First-principles data

Calculations on In$_8$PdAu (space group C222) with DFT (PBEsol) (remark: without LO-TO splitting) yield a highest Γ-point phonon frequency of 159 1/cm.

In experiments on unstrained SrTe (Fm-3m), the smallest direct gap is 3.6 eV (optical spectroscopy). Calculations on rock-salt SrTe (space group Fm-3m) (-1% uniaxial strain along [111]) with GW (G0W0 from PBE) yield a calculated direct band gap of 3.643 eV.

With SevenNet-0 (machine-learned potential), we obtain for RhNi3Al4 (space group P4/mmm) a second-order elastic constant C$_{44}$ of 61.39 GPa.

Calculations on hexagonal antiperovskite Ba$_3$NaN with r2SCAN meta-GGA yield an enthalpy of formation of -0.41 eV/atom.

With r2SCAN meta-GGA, we obtain for ordered BaS$_{0.5}$Te$_{0.5}$ (space group R-3m) a calculated direct band gap of 2.286 eV.

Calculations on VC (space group P-6m2) (+1% biaxial strain in the (0001) plane) with MACE-MPA-0 (machine-learned potential) (remark: without LO-TO splitting) yield a highest Γ-point phonon frequency of 497 1/cm.

With DFT (PBEsol), we obtain for AuCs$_2$PBr$_6$ (space group P4/mmm) an incompressibility of 29 GPa.

Calculations on ordered In$_{0.6}$Ga$_{0.4}$As$_{0.2}$Sb$_{0.8}$ (space group R3m) (-0.8% (0001) biaxial strain) with MACE-MPA-0 (machine-learned potential) yield a strain energy per atom of 1.229 meV per atom and a half-trace of the in-plane stress tensor (compression negative) of -0.762 GPa.

With LAK, we obtain for RuTiSrBaO$_6$ (space group P4mm) a mean density of states in a window of roughly ±0.2 eV centred on E$_F$ of 0.126 states/eV per atom.

With rev-vdW-DF2, we obtain for ordered W$_{0.5}$Mo$_{0.5}$S$_{0.75}$Te$_{1.25}$ (space group Pm) (-1.2% (001) biaxial strain) a calculated energy gap of 0.24 eV.

Calculations on Nb$_2$CN (space group R-3m) with PET-OMat-S (machine-learned potential) yield a mean atomic volume of 11.3 Å^3/atom.

With PET-OMAD-S (machine-learned potential), we obtain for ordered PbZr$_{0.5}$Hf$_{0.5}$O$_3$ (space group R3m) (uniaxial [0001] strain of +0.8%) a strain energy per atom of 0.414 meV per atom and a uniaxial stress (+ tensile, − compressive) of 1.181 GPa.

With DFT (PBEsol), we obtain for CaMnBi2 (space group P4/nmm) an enthalpy of formation of -0.28 eV/atom.

With MACE-MPA-0 (machine-learned potential), we obtain for HfGeO4 (space group P21/c) an enthalpy of formation of -2.68 eV/atom.

Calculations on ordered YScAl$_{0.5}$In$_{1.5}$N$_4$ (space group P2) (uniaxial [001] strain of -0.75%) with CHGNet 0.3.0 (machine-learned potential) yield a strain energy per atom of 0.330 meV per atom and a uniaxial stress (+ tensile, − compressive) of -1.121 GPa.

Calculations on Ni2InBi (space group Pmn21) (+3% biaxial strain in the (010) plane) with DFT (PBE) yield a lattice parameter a of 4.200 angstrom, a b-axis lattice constant of 6.277 angstrom, a unit cell dimension c of 5.516 angstrom, a crystal density of 10.07 g cm⁻³, a mean NN distance of 2.676 angstrom and a min. In–1NN distance of 2.633 angstrom.

With PBE+D3(BJ), we obtain for Cs2TlBiBr6 (space group P4/mmm) (P4/mmm order with 33% unlike pairs) a mean atomic volume of 42.1 Å^3/atom.

With MACE-MPA-0 (machine-learned potential), we obtain for IrCu (space group P-3m1) an enthalpy of formation of 0.07 eV/atom.

Experiment gives unstrained SnO (P4/nmm) a smallest direct gap of 2.27 eV. Calculations on SnO (space group Pmn2$_1$) (uniaxial [001] strain of +1%, laterally clamped) with PBE0@PBE yield a calculated direct band gap of 3.231 eV.

Calculations on Sr$_3$P$_4$ (space group Fdd2) with SevenNet-0 (machine-learned potential) yield an enthalpy of formation of -0.98 eV/atom.

Calculations on NbCrSe$_4$ (space group Cmmm) with DFT (PBEsol) (remark: doubtful) yield a max. atomic spin moment m$_s$ of 2.452 Bohr magnetons.

With r2SCAN meta-GGA, we obtain for ordered InP$_{0.25}$As$_{0.5}$Sb$_{0.25}$ (space group P3m1) a mean atomic volume of 29.4 Å^3/atom.

Calculations on Sb$_3$Se$_4$Br (space group C2/m) with SevenNet-l3i5 (machine-learned potential) yield a mean atomic volume of 29.8 Å^3/atom.

With MACE-MPA-0 (machine-learned potential), we obtain for Ga$_2$YLaO$_6$ (space group I-42m) a mean atomic volume of 11.7 Å^3/atom.